lead carbodiimide (C2/m) was studied in r2SCAN+rVV10, where its atomic volume equals 16 A^3/atom. In the lab, PbCN2 (Pna21) shows a volume of 15.75 Å³/atom (diffraction).